Simulation summary

OFR2 run on Sc2AgLi intermetallic (Cmcm, no. 63) finished: N(E) within ~0.2 eV of E_F = 1.029 states/eV per atom
vdW-DF-cx run on CuMoFe2Pt4 intermetallic (P4/mmm, no. 123), +1.5% biaxial strain in the (001) plane, other dimensions held finished: N(E) within ~0.2 eV of E_F = 0.683 states/eV per atom, spin polarisation of the electronic states near the Fermi level = -18.54 %, largest on-site spin moment = 2.926 Bohr magnetons
r2SCAN run on ScPtCuGa intermetallic (F-43m, no. 216) finished: N(E) within ~0.2 eV of E_F = 0.452 states/eV per atom, average Fermi velocity = 5.922 10⁵ m/s
vdW-DF2 run on MnPd2PtNi4 (P4/mmm) finished: N(E) within ~0.2 eV of E_F = 1.377 states/eV per atom, spin polarisation of the electronic states near the Fermi level = -44.48 %, largest on-site spin moment = 3.449 Bohr magnetons
rSCAN run on rock-salt mercury selenide (Fm-3m, no. 225), at 6 GPa finished: N(E) within ~0.2 eV of E_F = 0.442 states/eV per atom, average Fermi velocity = 6.534 10⁵ m/s
PBEsol run on lanthanum copper arsenide (LaCu3As2) (P-3m1, no. 164), on the lattice of LaCu3P2 finished: N(E) within ~0.2 eV of E_F = 0.104 states/eV per atom
HSEsol run on titanium bismuth antimonide (Ti2BiSb3) (Fmm2, no. 42) finished: N(E) within ~0.2 eV of E_F = 0.201 states/eV per atom
LDA run on Hf3NbCN3 (Amm2, no. 38) finished: N(E) within ~0.2 eV of E_F = 0.300 states/eV per atom
HSE03 run on CuCo5 intermetallic (Cmmm, no. 65) (remark: doubtful: the cells may be in different spin or electronic states, so their differences needn't come from the stated change) finished: N(E) within ~0.2 eV of E_F = 0.515 states/eV per atom, spin polarisation of the electronic states near the Fermi level = -61.63 %, largest on-site spin moment = 2.067 Bohr magnetons
SOGGA run on titanium tantalum niobium germanide (Ti3Ta2NbGe4) (Amm2, no. 38) finished: N(E) within ~0.2 eV of E_F = 0.358 states/eV per atom
LDA run on indium scandium phosphide (In3Sc2P5) (R-3m, no. 166) finished: N(E) within ~0.2 eV of E_F = 0.242 states/eV per atom
TM run on Ti4FeAu3 intermetallic (P4/mmm, no. 123), +0.75% biaxial strain in the (110) plane finished: N(E) within ~0.2 eV of E_F = 1.115 states/eV per atom
LDA run on Ni2Cu5 intermetallic (R-3m, no. 166) finished: N(E) within ~0.2 eV of E_F = 0.765 states/eV per atom, spin polarisation of the electronic states near the Fermi level = -46.63 %, largest on-site spin moment = 0.395 Bohr magnetons
r2SCAN run on PbSi3C2Ge2 (P-4m2, no. 115) finished: N(E) within ~0.2 eV of E_F = 0.160 states/eV per atom
TM run on zinc germanide (Zn2Ge3) (C2/m, no. 12), on the lattice of Mg2Ge3 finished: N(E) within ~0.2 eV of E_F = 0.472 states/eV per atom
r2SCAN+rVV10 run on Lu (lutetium) (P6_3/mmc, no. 194) finished: N(E) within ~0.2 eV of E_F = 1.645 states/eV per atom, average Fermi velocity = 3.043 10⁵ m/s
LAK run on Au3InBi (P3m1), +3% biaxial strain in the (0001) plane, other dimensions held finished: N(E) within ~0.2 eV of E_F = 0.331 states/eV per atom
r2SCAN run on TaNbMo8 intermetallic (P4/m, no. 83), +1% biaxial strain in the (100) plane finished: N(E) within ~0.2 eV of E_F = 0.466 states/eV per atom, strain energy = 3.477 meV atom⁻¹, mean in-plane stress (negative in compression) = 3.729 GPa
PBEsol run on Ni3Au2Zn3 (P-4m2), +1.5% uniaxial strain along [001], other dimensions held finished: N(E) within ~0.2 eV of E_F = 0.416 states/eV per atom, strain energy = 1.727 meV atom⁻¹, uniaxial stress (tension positive) = 3.017 GPa
WC run on Cr5Mo2 intermetallic (I4/mmm, no. 139) finished: N(E) within ~0.2 eV of E_F = 0.766 states/eV per atom
LDA run on monoclinic sodium nickel oxide, +1.5% biaxial strain in the (001) plane, other dimensions held finished: N(E) within ~0.2 eV of E_F = 0.358 states/eV per atom, average Fermi velocity = 1.432 10⁵ m/s, spin polarisation of the electronic states near the Fermi level = 91.79 %, largest on-site spin moment = 0.689 Bohr magnetons, strain energy = 4.914 meV atom⁻¹, mean in-plane stress (negative in compression) = 5.467 GPa; vs experimental value: unstrained NaNiO2 (monoclinic Jahn-Teller distorted layered structure, C2/m): ordered moment = 1 μB (powder, for Ni, neutron diffraction)
LDA run on HfTiNbGa intermetallic (P4mm, no. 99) finished: N(E) within ~0.2 eV of E_F = 0.974 states/eV per atom, average Fermi velocity = 3.402 10⁵ m/s
LDA run on W2ReSSe5 (Cm, no. 8), +3% biaxial strain in the (001) plane, other dimensions held finished: N(E) within ~0.2 eV of E_F = 0.555 states/eV per atom
r2SCAN run on Hf3InP (Cmcm) finished: N(E) within ~0.2 eV of E_F = 0.615 states/eV per atom